Simulation summary

compound	space group	case	measured	functional	remark	computed smallest direct gap [eV]
LaYAl₂O₆	Imm2	under +1.8% shear between [001] and [100]	-	HSE06@PBE	-	6.124
MoWTe₄	P-3m1	-	-	HSE06@PBE	-	1.361
RbAgI₂	P-3m1	at p = 4 GPa	-	PBE	-	2.507
WMo₂Si₆	C222	(010) in-plane biaxial strain of +3%	-	PBE0	-	1.683
BCT-ZnO	-	-	ZnO (wurtzite, P63mc): band gap = 3.37 eV	HSE06@PBE	-	2.554
orthorhombic La₂TiO₅	-	-3% [100] uniaxial strain	-	r²SCAN0	-	6.240
WMoS₄	P-6m2	under +1.8% shear between [1-100] and [0001]	unstrained WMoS4 (alloy, P63/mmc): smallest direct gap = 1.85 eV (photoluminescence)	GFN1-xTB (tight binding)	doubtful: it relaxed to a cell whose proportions differ from the given one's by over 8%	1.125
cubic SnHfO₃	-	at p = 12 GPa	-	PBE	-	1.759
Al₂AsSb	R3m	(0001) in-plane biaxial strain of -1.5%	-	PBEsol	-	0.555
α-quartz SiO₂	P3₂21	-1.2% [0001] uniaxial strain	unstrained SiO2 (P42/mnm): optical gap = 8.75 eV (single crystal, 290 K, optical absorption threshold)	HSE06@PBE	-	7.861
2H-SiC	P63mc	+2.4% biaxial strain in the (10-10) plane	unstrained SiC (cubic, F-43m): smallest direct gap = 6.0 eV (300 K)	GW (G0W0 from PBE)	-	4.867
InY2AlN4	P-4m2	-	-	PBE	-	0.842
HfSnCl₈	P2	-	-	HSE06	-	3.740
YSb₅O₁₂	R-3m	-	-	HSE06@PBE	-	4.680
CdZn₂O₃	I-4m2	in the unit cell of MgZn₂O₃	-	PBEsol	-	0.147
MgCdZn₂Si₂O₈	C2	(010) in-plane biaxial strain of -1.5%	-	LDA	-	2.709
β-Y2Si2O7	C2/m	-	-	GW (G0W0 from PBE)	-	6.864
InGaS₂	-	atomically thin sheet, biaxially strained in plane by +1%	-	HSEsol	-	2.528
cubic BaSnO3	Pm-3m	-	smallest direct gap = 3.1 eV (cubic perovskite, single crystal, optical transmission)	PBE	-	0.848
Li₃VS₄	P-43m	-	-	BLYP	-	2.036
MgCd₂ZnS₄	P3m1	-	-	HSE06@PBE	-	2.454
HfZr₂TiO₈	I-4	-	-	PBEsol	-	3.523
cinnabar (HgS)	P3₂21	-3% biaxial strain in (0001), no Poisson relaxation	unstrained HgS (P3121): band gap = 2.1 eV (red form)	GW (G0W0 from PBE)	-	1.637
Sr3ZrTi2O9	P-3m1	+3% uniaxial strain along [0001], other dimensions held	-	LDA	-	2.282
K2NiF4-type Ba₂PbO₄	-	-	-	GW (G0W0 from PBE)	-	2.494
KSrCO3F	P-6m2	+1.5% uniaxial strain along [0001]	unstrained KSrCO3F (P-6m2): optical gap = 6.36 eV (single crystal, UV transmission cut-off wavelength)	PBE+D3(BJ)-ATM	-	4.136
NaLaPI	P4/mmm	in the unit cell of NaLaAsI	-	PBEsol	-	0.373
RbOH	P21/m	+0.75% biaxial strain in the (010) plane	-	GW (G0W0 from PBE)	-	5.828
CdMgSTe	R3m	(10-10) in-plane biaxial strain of +3%	-	HSE06@PBE	-	1.106
SrPb₂Zr₃O₉	Amm2	-	-	PBEsol	-	3.344
Zr₃N₂O₃	Cmcm	-	-	PBE0@PBE	-	5.218
BiAlO₃	R3m	in the unit cell of BiScO₃	-	PBEsol	-	3.547